Crystal & Space group & System & Theory & Remark & Result & measured \\
\hline
Na$_2$Ta$_4$W$_5$H$_{11}$ & No. 10 & - & r2SCAN & - & E$_{form}$ -0.15 eV atom⁻¹ & - \\
K2FeIO6 & R-3m & - & r2SCAN+U & - & mass density 4.61 g/cm³; decomposition energy ΔE$_d$ (compound minus competing phases) 40 meV atom⁻¹ & - \\
L21 TiMnRh$_2$ & - & - & r2SCAN & - & bulk modulus of elasticity 198 GPa; G-modulus 84 GPa; Young modulus 221 GPa & - \\
VCo$_2$Ga$_5$ & No. 84 & - & r2SCAN & - & degree of spin polarisation of a current flowing in the best direction 41 %; maximum altermagnetic spin splitting 0.61 eV; mean altermagnetic band splitting 0.091 eV; energy of the lowest non-altermagnetic order relative to the lowest altermagnetic order 18.4 meV per magnetic atom & - \\
Ba2CuTeO6 & C2/m, No. 12 & - & r2SCAN & - & maximum local magnetic moment 0.64 Bohr magnetons; magnetic polarization J 0.00 T; E(lowest non-FM order) − E(FM) -10 meV per magnetic atom & - \\
ZrSe$_2$S & No. 11 & - & r2SCAN+rVV10 & - & cell volume per atom 22.8 A^3/atom & - \\
Mg$_2$Ni$_3$O$_8$ & No. 12 & non-spin-polarized & r2SCAN & - & cell volume per atom 9.6 A^3/atom & - \\
Fe3O2Br5 & Cmcm & - & r2SCAN+U+rVV10 & - & net magnetic moment μ 0.00 μB/atom & - \\
Li$_2$RhAg & No. 225 & - & r2SCAN & - & cell volume per atom 13.3 A^3/atom & - \\
ZrTaNb$_2$Co$_2$ & No. 42 & - & r2SCAN & - & mass density 9.99 g/cm³; decomposition energy ΔE$_d$ (compound minus competing phases) 81 meV atom⁻¹; cohesive energy (E$_{coh}$) 6.09 eV atom⁻¹; total DOS at the Fermi energy 0.94 per eV per atom & - \\
Re$_2$FeSi & No. 225 & - & r2SCAN & - & net magnetic moment μ 0.00 μB/atom & - \\
CuCr$_2$Te$_3$I & No. 46 & - & r2SCAN & - & maximum local magnetic moment 3.21 Bohr magnetons; magnetic polarization J 0.38 T; magnitude of the spin polarisation of the Fermi-level density of states 75 %; E(lowest non-FM order) − E(FM) 24 meV per magnetic atom & CuCr2Te3I (phase not stated): saturation moment per atom = 0.586 μB (4 K, at 10 kOe) \\
MnAl2O4 spinel & Fd-3m & - & r2SCAN & - & maximum local magnetic moment 3.95 Bohr magnetons; magnetic polarization J 0.00 T; E(lowest non-FM order) − E(FM) -40 meV per magnetic atom & ordered moment = 3.7 μB (spinel, for Mn, neutron diffraction) \\
PbRuO3 & Fd-3m & no spin & r2SCAN+rVV10 & - & E$_{form}$ -1.18 eV atom⁻¹ & - \\
Rh$_6$Al$_7$Si$_2$ & No. 148 & - & the learned potential PET-MAD, at its own relaxed structure and not DFT's & - & volume after relaxation with a machine learning potential 14.91 A^3/atom; MLIP formation energy (MLIP-relaxed structures) -0.881 eV atom⁻¹; MLIP energy above competing phases (MLIP-relaxed structures) 71 meV atom⁻¹ & - \\
RbAuI$_2$ & No. 121 & - & r2SCAN+rVV10 & - & cell volume per atom 39.8 A^3/atom & - \\
NaCuMn$_2$O$_6$ & No. 193 & - & r2SCAN+rVV10 & - & mass density 4.13 g/cm³; decomposition energy ΔE$_d$ (compound minus competing phases) 22 meV atom⁻¹; cohesive energy (E$_{coh}$) 4.65 eV atom⁻¹ & - \\
Cr$_3$Si$_2$O$_7$ & No. 164 & - & r2SCAN+U & - & maximum local magnetic moment 2.80 Bohr magnetons; magnetic polarization J 0.00 T; E(lowest non-FM order) − E(FM) -270 meV per magnetic atom & - \\
MnPO$_4$ & No. 14 & element: Mn & PBEsol+U+V (U and V by linear response) & - & highest PBEsol+U+V on-site magnetic moment 3.35 Bohr magnetons & - \\
Tl$_3$Zn$_2$F$_7$ & No. 160 & - & r2SCAN & - & net magnetic moment μ 0.00 μB/atom & - \\
SrIn$_2$AsP & No. 164 & - & r2SCAN+rVV10 & - & E$_{form}$ -0.79 eV atom⁻¹ & - \\
VMnCoGa & No. 216 & - & PBE & - & net magnetic moment μ 0.00 μB/atom & VMnCoGa (alloy, Fm-3m): saturation moment per atom = 0.0925 μB (5 K, magnetization) \\
LiCrGeO4 & Imma & - & r2SCAN & - & mass density 4.70 g/cm³; decomposition energy ΔE$_d$ (compound minus competing phases) -30 meV atom⁻¹; cohesive energy (E$_{coh}$) 5.10 eV atom⁻¹ & LiCrGeO4 (spinel, Fd-3m): density = 4.72 g/cm³ (X-ray density) \\
AgScSe$_2$ & No. 19 & - & r2SCAN+rVV10 & - & cell volume per atom 21.9 A^3/atom & - \\
PrMn2As3O12 & P3 & - & r2SCAN & 4f moments left out; the magnetic order is undecided & maximum local magnetic moment 4.23 Bohr magnetons; magnetic polarization J 0.00 T; E(lowest non-FM order) − E(FM) -14 meV per magnetic atom & - \\
Rb$_2$MnTiCl$_6$ & No. 8 & - & r2SCAN+U+rVV10 & - & E$_{form}$ -1.99 eV atom⁻¹ & - \\
YFe3CoB4 & P21/m & - & r2SCAN & - & bulk modulus K 193 GPa & - \\
FeGe$_2$S$_5$ & No. 37 & - & r2SCAN & - & maximum local magnetic moment 3.14 Bohr magnetons; magnetic polarization J 0.00 T; E(lowest non-FM order) − E(FM) -48 meV per magnetic atom & - \\
Cs3MnBr5 & I4/mcm & - & PBE & - & mass density 3.70 g/cm³; decomposition energy ΔE$_d$ (compound minus competing phases) 0 meV atom⁻¹; cohesive energy (E$_{coh}$) 2.95 eV atom⁻¹ & density = 3.95 g/cm³ (Cs3CoCl5 type, X-ray density, X-ray powder diffraction) \\
EuNiIr & No. 63 & - & r2SCAN & - & maximum local magnetic moment 6.72 Bohr magnetons; magnetic polarization J 1.43 T; magnitude of the spin polarisation of the Fermi-level density of states 76 % & - \\
Pb$_3$Te$_2$Br$_2$ & No. 166 & - & optB86b-vdW & - & cell volume per atom 34.7 A^3/atom & - \\
LiSrVO4 & Fdd2 & - & r2SCAN & - & calculated minimum direct band gap 3.89 eV & - \\